| Compound | Symmetry | System | Theory | Remark | Result | experimental value |
|---|---|---|---|---|---|---|
| zinc blende gallium phosphide | F$\bar{4}$3m | at 0.5 GPa | DFT-PBEsol | - | effective mass of electrons 0.30 m_0 | GaP (F-43m): electron mass 0.334 m_e (n-type, cyclotron mass, B along [110], pulsed-field cyclotron resonance) |
| shandite-type Sn$_2$Ni$_3$S$_2$ | R$\bar{3}$m | -1.2% uniaxial strain parallel to [0001] | DFT (LDA) | - | calculated band-gap energy 0.00 eV | unstrained Sn2Ni3S2 (R-3m): band gap 0 eV (metallic, no gap) |
| fcc gold | - | - | SCAN | - | density of states N(E) averaged over approximately E$_F$ ± 0.4 eV 0.309 states/eV per atom | - |
| hexagonal close-packed lithium | - | - | DFT-r2SCAN | - | phonon resistivity ρ$_{ph}$ perpendicular to c at T = 300 K 9.257 uOhm cm; c-axis electron-phonon resistivity at 300 K 8.764 uOhm cm; λ 0.363; 300 K electron mean free path 11.69 nm | Li (Im-3m): resistivity 8.55 μΩ cm (DC), resistivity 9.47 μΩ cm (298 K); Li (phase not stated): electron–phonon coupling constant 0.41 (empirical, from tunnelling, Tc and specific heat) |
| W$_2$CSi | P$\bar{6}$m2 | - | DFT-r2SCAN | - | density of states N(E) averaged over approximately E$_F$ ± 0.2 eV 0.290 states/eV per atom; average electron speed at the Fermi level 5.105 10⁵ m/s; G$_{Hill}$ 174.6 GPa; E$_{VRH}$ 438.4 GPa; elastic stiffness constant C$_{11}$ 451.4 GPa; elastic stiffness constant C$_{12}$ 191.1 GPa | - |
| alpha-Zr$_2$N$_2$S | - | at 4 GPa | DFT-PBEsol | without LO-TO splitting | highest optical phonon frequency at Γ 610 cm-1 | - |
| Zn$_2$C | Fm$\bar{3}$m | - | PBE+D3(BJ) | - | atomic volume 11.3 Å³ per atom | - |
| SnPb$_2$S$_3$ | P$\bar{3}$m1 | - | DFT (LDA) | - | formation energy per atom -0.59 eV/atom | - |
| HgSrO$_2$ | R$\bar{3}$m | - | SevenNet-l3i5 (machine-learned potential) | - | lowest zone-center optical phonon frequency (negative if imaginary) 86.86 cm-1 | - |
| NbZrC$_2$ | P4/mmm | - | DFT-PBE | - | atomic volume 12.1 Å³ per atom | - |
| CdPbSe2 | P-4m2 | - | r²SCAN+SOC | - | hole conductivity effective mass (directional harmonic mean) 0.644 m_0 | - |
| W3Ag | Pm-3m | - | DFT-r2SCAN | - | formation energy per atom 0.59 eV/atom | - |
| ZnSr$_2$N$_2$ | I4/mmm | +2.25% biaxial strain parallel to (001) | TASK | - | effective mass of electrons 0.58 m_0 | - |
| RbO3Br | R3m | - | GW (G₀W₀@PBE) | - | calculated band-gap energy 6.36 eV | - |
| rhombohedral antimony | - | +1% biaxial strain parallel to (0001) | DFT-PBEsol | - | lowest zone-center optical phonon frequency (negative if imaginary) 83.97 cm-1 | - |
| zinc blende aluminum arsenide | - | -1.6% uniaxial strain parallel to [001] | DFT-PBEsol | - | total energy per atom referenced to zero strain 1.306 meV/atom; σ$_{uniaxial}$ (tensile > 0) -1.094 GPa | - |